1. La₃NiAg₂ (space group P4/mmm), with the lattice vectors of Y₃NiAg₂: DFT (PBEsol) (remark: without LO-TO splitting) highest Γ-point phonon frequency 145 cm⁻¹
2. Ba2NbO4 (space group I4/mmm): r2SCAN meta-GGA wavenumber of the lowest-lying optical phonon at the Brillouin zone centre (negative if imaginary) 91.74 cm⁻¹
3. Cs₂SiAs₂ (space group Ibam): DFT (PBEsol) calculated electronic band gap 1.05 eV
4. MgNb₂O₆ (space group Amm2): DFT (PBEsol) Debye temperature from elastic constants 295.6 K
5. MgZnTl₂F₆ (space group Fm-3m): HSE06 hybrid DFT formation energy per atom -2.57 eV atom⁻¹
6. PtNi (space group R-3m), -1% biaxial strain in the (11-20) plane: optB86b-vdW net magnetic moment μ 0.47 Bohr magnetons per atom; vs experiment: unstrained PtNi (disordered, Fm-3m): saturation moment per atom = 0.25 μB (disordered, vibrating sample magnetometer)
7. ordered Mo₀.₂₅W₀.₇₅N (space group Amm2): PET-OMAD-S (machine-learned potential) formation energy per atom -0.36 eV atom⁻¹
8. SrAg2Se2 (space group P-3m1): PBEsol+SOC calculated direct gap Eg,dir 0.285 eV
9. CaZrF₆ (space group C2/m): DFT (PBEsol) wavenumber of the lowest-lying optical phonon at the Brillouin zone centre (negative if imaginary) 29.38 cm⁻¹, average ε∞ 1.987, mean long-wavelength refractive index 1.410
10. B2 YAg: r2SCAN meta-GGA (remark: doubtful: two programs disagree under PBEsol) dimensionless electron–phonon coupling λel-ph 0.335
11. LiF₃ (space group R-3m): r2SCAN meta-GGA (remark: doubtful: it relaxed to a cell whose proportions differ from the given one's by over 8%) calculated direct gap Eg,dir 2.658 eV
12. HgSn₃Te₃Se (space group Amm2): LAK electronic density of states near the Fermi level (within about 0.2 eV) 0.066 states/eV per atom
13. Hf2Nb2C3N (space group Pmmm): r2SCAN meta-GGA bulk modulus 279 GPa
14. Zr₈AgAuIn₂ (space group C2/m), +3% equibiaxial strain in (001): HISS+SOC atomic volume 21.7 Å^3/atom
15. SbAsS2F2 (space group Pmn21): optB88-vdW calculated electronic band gap 1.09 eV
16. 3R-NbSe2 (space group R3m), +1% biaxial strain in the (0001) plane, other dimensions held: BEEF-vdW calculated electronic band gap 0.00 eV; vs experiment: unstrained NbSe2 (2H, P63/mmc): band gap = 0 eV (a metal, no gap)
17. ScZrMn₄ (space group F-43m): DFT (PBEsol) (remark: without LO-TO splitting) highest Γ-point phonon frequency 332 cm⁻¹
18. CaCd₂As₂ (space group P-3m1): DFT-LDA (remark: without LO-TO splitting) highest Γ-point phonon frequency 192 cm⁻¹
19. Si₅C (space group Imm2): DFT (PBEsol) atomic volume 16.2 Å^3/atom
20. γ-CuBr (space group F-43m), external pressure of 2 GPa: r2SCAN meta-GGA atomic volume 21.8 Å^3/atom; vs experiment: CuBr (F-43m) at ambient pressure: volume = 23.09 Å³/atom (diffraction)
21. Ni₃Zn (space group Pm-3m), with the lattice vectors of Ni₃Al: DFT-LDA electronic density of states near the Fermi level (within about 0.2 eV) 1.174 states/eV per atom, average vF 2.259 10⁵ m/s, spin polarisation in the vicinity of the Fermi level -31.52 %, highest spin magnetic moment among all atomic sites 0.401 μB
22. MgCd3S3Te (space group Pmn21), on the lattice of MgHg3S3Te: DFT-LDA calculated direct gap Eg,dir 1.104 eV
23. TiCd₂ (space group P6/mmm): DFT (PBEsol) aggregate compressional wave velocity VP 4.455 km s⁻¹, aggregate shear-wave velocity VS 2.441 km s⁻¹, Debye temperature from elastic constants 304.8 K
24. CaAl2C2 (space group P-3m1), at 8 GPa: rSCAN calculated direct gap Eg,dir 2.226 eV
25. CrB-type TaB, +1.6% equibiaxial strain in (001): DFT-LDA electronic density of states near the Fermi level (within about 0.2 eV) 0.226 states/eV per atom, average vF 6.405 10⁵ m/s, strain energy per atom 10.63 meV per atom, mean biaxial stress (tension positive) 9.489 GPa
26. BaAg2SiS3Se (space group P1): PET-OMat-S+D3(BJ) (machine-learned potential) formation energy per atom -0.94 eV atom⁻¹
27. HfNbSnC (space group P-3m1): MS-PBEl calculated electronic band gap 0.00 eV
28. HfCu₃ (space group Pm-3m): HSE06 hybrid DFT wavenumber of the lowest-lying optical phonon at the Brillouin zone centre (negative if imaginary) 60.73 cm⁻¹
29. PtPdAgMg (space group Pmmm): vdW-DF2 electronic density of states near the Fermi level (within about 0.2 eV) 0.398 states/eV per atom, average vF 6.703 10⁵ m/s
30. Ta₂Ge (space group I4/mmm), with the lattice vectors of Ta₂Sn: HSE06 hybrid DFT (remark: without LO-TO splitting) highest Γ-point phonon frequency 155 cm⁻¹
31. MnCuGa (space group P6₃/mmc), +1.6% equibiaxial strain in (11-20): SevenNet-l3i5 (machine-learned potential) strain energy per atom 2.441 meV per atom, mean biaxial stress (tension positive) 1.671 GPa
32. YPt₅Al₂ (space group I4/mmm): optB88-vdW atomic volume 16.2 Å^3/atom